| crystal | symmetry | case | observed | theory | remark | result |
|---|---|---|---|---|---|---|
| CoNiSn | P3m1, #156 | - | - | LDA | doubtful: it includes the strain energy of another functional's geometry | formation energy -0.1 eV/atom |
| cubic perovskite KGeI3 | - | - | - | PET-OMat-S (machine-learned potential) | - | cell volume per atom 42 Å^3/atom |
| InGaAlSb3 | Cm, #8 | - | - | GGA-PBE | - | average distance from the Sb site to its 4 nearest neighbors 2.756 angstrom |
| Na2H4NiSe2O10 | P-1, #2 | -1% biaxial strain in the (100) plane | - | mBJ | - | largest single-site spin moment (m_max) 1.839 μB |
| Mn3Co3Sn2 | Amm2 | - | - | GGA-PBE | - | maximum first-shell bond length around cobalt 2.940 angstrom |
| Ag2PtGa | F-43m, #216 | - | - | GGA-PBE | - | D_calc 12.11 g/cm³; average nearest-neighbour interatomic distance 2.776 angstrom; unit-cell parameter a 6.412 angstrom; average distance from the Ag site to its 8 nearest neighbors 2.776 angstrom |
| cubic antiperovskite Ca3NSb | - | on the lattice of Ca3NBi | - | MACE-MPA-0 (machine-learned potential) | - | incompressibility 52 GPa |
| RhCo7 | C2/m, #12 | +2% uniaxial strain along [001] | - | GGA-PBEsol | - | unit-cell parameter a 8.657 angstrom; b 4.948 angstrom; unit-cell parameter c 4.389 angstrom; D_calc 9.729 g/cm³; average nearest-neighbour interatomic distance 2.444 angstrom; min. Co–1NN distance 2.410 angstrom |
| GeCuPF | P4/mmm | on the lattice of SnCuPF | - | r²SCAN | - | Debye temperature from elastic constants 329.3 K |
| PtTe2 | - | free-standing 2D crystal | - | PBE0@PBE | - | calculated VBM–CBM gap 1.6 eV |
| TiCo6Ge6 | P6/mmm, #191 | -2% biaxial strain in the (11-20) plane | - | GGA-PBE | - | electronic density of states near the Fermi level (within about 0.4 eV) 0.807 states/eV per atom; energy relative to the unstrained structure 12.14 meV/atom; average in-plane stress (tensile positive) -7.896 GPa |
| MgCdHF3 | Cmcm | +1% biaxial strain in the (001) plane | - | GGA-PBEsol | - | energy relative to the unstrained structure 0.770 meV/atom; average in-plane stress (tensile positive) 1.034 GPa |
| SrRuO3 | C2/m, #12 | - | SrRuO3 (Pnma): volume = 12.08 Å³/atom (diffraction) | MACE-MPA-0 (machine-learned potential) | - | cell volume per atom 13 Å^3/atom |
| Sr3Fe2O5Cl2 | I4/mmm, #139 | - | - | PBE+D3(BJ) | - | net magnetic moment μ 0.6 μB per atom |
| ordered Sc0.5Al0.5N | P3m1, #156 | on the lattice of InAlN2 | - | GGA-PBEsol | - | C33 227.8 GPa; C44 54.01 GPa; Poisson's ratio νH in the Hill approximation 0.290; longitudinal acoustic velocity (polycrystalline average) 8.418 km/s; transverse sound velocity vt of the polycrystalline aggregate 4.579 km/s; Debye temperature from elastic constants 648.2 K |
| LiCu7O4 | P2/m, #10 | - | - | GGA-PBEsol | - | formation energy -0.6 eV/atom |
| cubic SrTiO3 | - | -1% uniaxial strain along [110] | unstrained SrTiO3 (perovskite, Pm-3m): band gap = 3.25 eV (ellipsometry) | HSE | - | calculated VBM–CBM gap 3.3 eV |
| SrScGeH | P-6m2, #187 | - | - | PET-OMat-S+D3(BJ) (machine-learned potential) | - | cell volume per atom 20 Å^3/atom |
| Zn3Ru2 | P4132 | - | - | GGA-PBEsol | - | cell volume per atom 14 Å^3/atom |
| SrFe2HfO6 | R3, #146 | +3% biaxial strain in the (0001) plane | - | MACE-MPA-0 (machine-learned potential) | - | energy relative to the unstrained structure 20.12 meV/atom; average in-plane stress (tensile positive) 8.660 GPa |
| InBP2 | P3m1, #156 | - | - | PET-OMAD-S (machine-learned potential) | - | cell volume per atom 18 Å^3/atom |
| Hf2Zr5N7 | R-3m | -2.25% biaxial strain in the (0001) plane, other dimensions held | - | GGA-PBE | - | average nearest-neighbour interatomic distance 2.246 angstrom; min. Zr–1NN distance 2.257 angstrom; maximum first-shell bond length around zirconium 2.285 angstrom |
| La2FeTiS6 | Fm-3m, #225 | at 1.5 GPa | - | GGA-PBEsol | - | cell volume per atom 18 Å^3/atom |
| La4Mn3FeSi4 | Pmm2, #25 | - | - | PW91 | - | electronic density of states near the Fermi level (within about 0.4 eV) 0.907 states/eV per atom; spin polarization P close to the Fermi level -35.12 %; largest single-site spin moment (m_max) 1.903 μB |